Q: What does r²SCAN give for Ca2AlVO5 in Ima2, no. 46?
A: The calculated electronic band gap is 0.6 eV.

Q: What does r²SCAN give for a H_i center in Sc3ZrN3 in I-43m, no. 217?
A: The binding energy of an extra hydrogen atom to the host lattice is 0.90 eV, the relaxation volume of one H interstitial is 0.9 Å3 and the change in total magnetic moment of the cell on adding one H atom is 0.00 Bohr magnetons.

Q: What does r²SCAN give for the Sr2Sn (111) surface in Pnma, no. 62?
A: The specific surface energy is 0.6 J/m^2.

Task: estimate the HSE result for NaSnP in P63mc.
Answer: calculated minimum vertical gap between the valence and conduction bands 1.81 eV

Task: estimate the HSE06, as a correction to r2SCAN+rVV10 result for the BaTe2O6 (110) surface in Cmcm, no. 63.
Answer: ionization potential from the HSE06 hybrid functional 6.48 eV and E_vac − EC (HSE06) 2.98 eV

Q: What does r²SCAN give for the ThFe4Co (11-20) surface in P-6m2, no. 187?
A: The ΔE_O* (r2SCAN) is -2.97 eV.

Q: What does r²SCAN give for the InNb3O9 (010) surface in P2_1/m, no. 11?
A: The specific surface energy is 1.1 J/m^2.

Task: estimate the RPBE result for the MnP-type nickel monosilicide (111) surface (remark: on (111), next to Ni).
Answer: activation barrier Ea for H2(ads) dissociation calculated with the RPBE functional 0.23 eV and H2 dissociation TS energy (RPBE) -0.12 eV

When Cd3As2 (I41/acd) is measured, the Young's modulus is 43.6 GPa (polycrystal, ultrasonic wave velocities).
Task: estimate the r2SCAN+rVV10 result for cadmium arsenide in Ia-3, no. 206.
Answer: G 20 GPa and elastic modulus (E) 55 GPa

Q: What does r²SCAN give for Zr10C9 in C2/c, no. 15?
A: The calculated electronic band gap is 0.0 eV.

Task: estimate the r²SCAN result for Mn2Pt5Ga in Cmmm, no. 65.
Answer: calculated electronic band gap 0.0 eV

Task: estimate the r²SCAN result for Dy2Ta3Ge4 in P21/c.
Answer: volume 19 Å3/atom

Task: estimate the r²SCAN result for Sc2AlTe in Cmcm, no. 63.
Answer: net spin moment 0.0 μB per atom

Q: What does r²SCAN give for the alpha-tantalum hemicarbide (01-11) surface?
A: The ΔE_F* (r2SCAN) is -2.336 eV.

Task: estimate the the study of adsorption in HSE06 (starting from r2SCAN+U's structures) result for the (110) surface of Gd3GaO6 in Cmc21.
Answer: adsorption energy E_ads of CO calculated with the HSE06 hybrid functional -0.26 eV

Q: What does HSE give for Pt3P2S8 in P-3m1, no. 164?
A: The enthalpy of formation is -0.4 eV/atom.

Experiment gives MoTe0.5Se1.5 (alloy, P63/mmc) an optical gap of 1.42 eV (1 layer, photoluminescence peak).
Task: estimate the HSE06+D3 result for ordered MoTe0.5Se1.5 in P3m1, no. 156.
Answer: calculated minimum vertical gap between the valence and conduction bands 1.60 eV, calculated band gap including spin-orbit coupling 0.92 eV, calculated density 7.78 g/cm^3 and ΔE vs. competing phases 19 meV atom⁻¹

Q: What does the study of doping limits (r2SCAN+rVV10, against HSE06's band edges) give for BaErAl3SiO3N4 in P6_3mc, no. 186?
A: The n-type doping limit below the conduction band minimum is 1.10 eV and the p-type pinning level E_pin − E_VBM is 1.35 eV.

Task: estimate the r²SCAN result for MnAu12Zn3 in P-6m2.
Answer: volume 17 Å3/atom

Q: What does r2SCAN (on a learned potential's structures, which DFT didn't relax again where its forces were small, with any size correction from that potential's own relaxations) give for In2Ti2O7 in C2/m?
A: The interstitial Cu migration barrier along the lowest-energy path is 0.257 eV.

Q: What does r2SCAN+rVV10 give for the Ti4ZnBi2 (411) surface in I4/mcm, no. 140?
A: The specific surface energy is 1.4 J/m^2.

Task: estimate the HSE result for Bi2MnScO6 in C2/c, no. 15.
Answer: volume 13 Å3/atom

Task: estimate the r²SCAN result for Y12Ag5In in Immm, no. 71.
Answer: bulk modulus K 55 GPa

Task: estimate the r²SCAN result for Li10Mg4O9 in P42/nmc.
Answer: enthalpy of formation -2.3 eV/atom

Task: estimate the r2SCAN+rVV10 result for the (100) surface of In2Ga3As3S3 in Pmm2.
Answer: specific surface energy 0.7 J/m^2

Task: estimate the r²SCAN result for the Mg7Tl5 (010) surface in Cmmm, no. 65.
Answer: vacuum work function 3.9 eV

Q: What does band alignment in G0W0 (on r2SCAN's bands) give for the Ga2GeTe (110) surface in I-42d, no. 122?
A: The G₀W₀ ionization energy (IE) of the lowest-energy facet is 5.38 eV and the depth of the G0W0 quasiparticle conduction band edge below the vacuum level is 4.20 eV.

Task: estimate the LDA result for the Y3SiN2 (21-30) surface in P6_3/mmc, no. 194.
Answer: specific surface energy 1.4 J/m^2

Task: estimate the the study of a molecule's splitting in DFT (r2SCAN, on a path from the gas that only a learned potential relaxed) result for the SmMgIn (11-21) surface in P-62m, no. 189 (remark: on the MgIn side of (11−21)).
Answer: DFT-r2SCAN reaction barrier for H2 dissociation starting from the free molecule and clean surface 0 eV

Task: estimate the r²SCAN result for NaInS2 in Pna21.
Answer: minimum swap energy ΔE_swap over pairs of unlike atoms 1.71 eV

In the lab, CdSiAs2 (I-42d) shows a band gap of 1.55 eV.
Task: estimate the DD-RSH-CAM with spin-orbit coupling result for chalcopyrite cadmium silicon arsenide.
Answer: calculated electronic band gap 1.6 eV

Task: estimate the r2SCAN+U+rVV10 result for FeVSbO6 in P4_2nm, no. 102.
Answer: net spin moment 0.0 μB per atom